Simulation summary

According to DFT (LDA), a neutral barium vacancy in Ba2CaWO6 (barium calcium tungsten oxide) (I4/m) (30-site supercell) has a theoretical widest DOS gap near the Fermi level EF of 2.617 eV and a theoretical HOMO-LUMO gap of 0.000 eV. Measurements on undoped Ba2CaWO6 (I4/m) find a band gap of 3.6 eV (powder, diffuse reflectance).
According to DFT-PBE, the (0 0 1) surface plane of beta-manganese monoboride (4.1 Å slab) (remark: doubtful) has an electronic density of states near the Fermi level (within about 0.2 eV) of 0.405 states/eV per atom, a spin polarization near the Fermi level of 38.69 % and a largest local magnetic moment (spin contribution) of 3.081 μ_B.
At the PBE+D3 level, the (1 0 0) surface plane of SrI2 (strontium diiodide) (Pnma) (12.6 Å slab) (remark: doubtful: it includes the strain energy of another functional's geometry) shows an E_surf of 0.16 J/m².
At the PET-OMat-S (machine-learned potential) level, Ru2Ni3PtAl6 (Cm) shows an incompressibility of 174 GPa.
According to r2SCAN+rVV10, a neutral Hf vacancy in CrTiHfN3 (Imm2) (30-atom cell) has an electronic density of states near the Fermi level (within about 0.4 eV) of 0.242 states/eV per atom, a spin polarization near the Fermi level of -12.11 %, a net spin magnetic moment per cell of 10.78 μ_B and a largest local magnetic moment (spin contribution) of 2.407 μ_B.
According to HSE06@PBE, CdHgS2 (R3m) has a theoretical E_gap of 1.08 eV.
According to DFT-r2SCAN, RuRhAl2 (P4/mmm) has a Debye temperature from elastic wave velocities of 559.1 K.
At the DFT-HSE06 level, ferroelectric lithium metatantalate (R3c) shows a theoretical widest DOS gap near the Fermi level EF of 5.269 eV and a theoretical HOMO-LUMO gap of 5.269 eV. When LiTaO3 (R3c) is measured, the band gap is 4.7 eV.
According to DFT (LDA), a neutral indium vacancy (site 2 of 3) in GaIn3N4 (P3m1) (32-atom cell, chemical potentials of the pure elements) (remark: doubtful: it includes the strain energy of another functional's geometry) has a defect formation energy of 6.62 eV.
According to DFT (LDA), a free-standing 2D crystal of O2PtZn (P4/nmm) (number of layers: 2) has an E_vac − E_CBM of 5.33 eV.
According to HSE06@PBE, a free-standing 2D crystal of H2O6P2Zr (P-3m1) (number of layers: 2) has a theoretical E_gap of 6.40 eV.
According to DFT-PBEsol, a neutral iron vacancy (site 3 of 3) in Fe7Ru (P-6m2) (24-atom simulation cell, Ru-rich chemical potentials) (remark: doubtful) has a defect formation energy of 2.77 eV.
At the AM05 level, a neutral nitrogen vacancy (site 2 of 4) in GeN4Si2 (P21/m) (28-atom cell, chemical potentials of the pure elements) (remark: doubtful: it includes the strain energy of another functional's geometry) shows a defect formation energy of 3.35 eV.
At the DFT-r2SCAN level, Nb substituting for Hf in Ba3ZrHf2O9 (P4/mmm) (1 in 4) (remark: doubtful: the moment doesn't fit the electron count, so bands are partly filled on this k-mesh) shows a theoretical widest DOS gap near the Fermi level EF of 2.852 eV and a theoretical HOMO-LUMO gap of 0.000 eV.
According to DFT-r2SCAN, the (11-20) surface of wurtzite InAs (P63mc) (10.7 Å film) has an E_surf of 0.51 J/m². In the lab, InAs (F-43m) shows a surface energy of 0.43 J/m² (single crystal, (110) face, indentation).
At the DFT-PBEsol level, NiAs-type vanadium monophosphide shows a volume per atom of 13.0 Å³ per atom. As measured, it has a volume of 13.62 Å³/atom (diffraction).
At the DFT-PBEsol level, the (1 0 0) surface plane of CHfZr (Pmn21) (10.0 Å slab) shows an E_vac − EF of 3.18 eV.
According to DFT (LDA), epsilon-FeSi-type nickel monosilicide has a volume per atom of 10.9 Å³ per atom. Measurements on NiSi (Pnma) find a volume of 12.10 Å³/atom (diffraction).
At the DFT-PBE level, the (110) surface of cubic SbNa3 (Fm-3m) (5.3 Å film) shows an E_vac − E_CBM of 2.71 eV. In experiments on SbNa3 (P63/mmc), the electron affinity is 2.1 eV.
At the RPBE level, the (1 0 0) surface plane of TaV (P21/m) (8.3 Å slab) shows an electronic density of states near the Fermi level (within about 0.2 eV) of 1.605 states/eV per atom.
According to DFT-PBEsol, the (1 0 0) surface plane of AlGaN2 (Pca21) (11.0 Å slab) has an E_vac − E_CBM of 3.72 eV.
According to PBEsol+D3(BJ), the (1 1 1) surface plane of cubic dimagnesium germanide (3.7 Å slab) has a theoretical minimum vertical band gap of 0.752 eV. Experiment gives bulk Mg2Ge (Fm-3m) a smallest direct gap of 1.64 eV.
At the WC level, AlBiGaO6Y (R3) (remark: doubtful: it includes the strain energy of another functional's geometry) shows a formation energy from the elements of -2.51 eV/atom.
According to HSE03, Al3N4Sc (P3m1) has a theoretical widest DOS gap near the Fermi level EF of 4.116 eV and a theoretical HOMO-LUMO gap of 4.116 eV.